1. A15 V3Ge: LAK formation energy -0.34 eV per atom; vs measured: formation enthalpy = -141.2 kJ/mol (cubic, 298 K)
2. spinel Cr2ZnS4 in Fd-3m: PBE0 magnetic moment 0.86 μB per atom; vs measured: saturation moment per atom = 0.8571 μB (single crystal, in a saturating field, 1.5 K, pulsed-field magnetisation)
3. Pt3Ta in P21/m: r²SCAN-L volume 15.9 Å³ per atom; vs measured: volume = 15.35 Å³/atom (diffraction)
4. pyrite FeS2 in Pa-3: r2SCAN meta-GGA bulk modulus 155 GPa; vs measured: bulk modulus = 143 GPa (pyrite, 298 K, DAC XRD compression)
5. aragonite-type PbCO3: DFT (PBEsol) lattice constant a 6.093 Å, lattice constant b 5.160 Å, lattice constant c 8.488 Å; vs measured: a = 5.19 Å (oP20, on the paper's own axes)
6. AlOCl in Pmmn: r²SCAN0 formation energy -2.69 eV per atom; vs measured: formation enthalpy = -794.8 kJ/mol, or -2.746 eV/atom (powder, 298 K, solution calorimetry)
7. rocksalt CoO in Fm-3m: HSE06 hybrid DFT theoretical least direct gap 4.24 eV
8. PbFe12O19 in P63/mmc, on the r2SCAN+U structure: mTASK theoretical band gap 2.25 eV; vs measured: band gap = 2.3 eV (n-type electrode)
9. L12 YPt3 in Pm-3m: revTPSS formation energy -0.95 eV per atom; vs measured: formation enthalpy = -347.6 kJ/mol (direct synthesis calorimetry)
10. CoGa2O4 in Imma, on the r2SCAN+U structure: HSE06 hybrid DFT theoretical band gap 2.65 eV; vs measured: CoGa2O4 (spinel, Fd-3m): optical gap = 3.55 eV (single crystal, ellipsometry)
11. AgY in Pm-3m: r²SCAN+D4 lattice constant a 3.612 Å; vs measured: a = 3.619 Å (300 K)
12. NaCl-type DyAs: r²SCAN+D4 formation energy -1.82 eV per atom; vs measured: formation enthalpy = -78.1 kcal/mol (NaCl structure)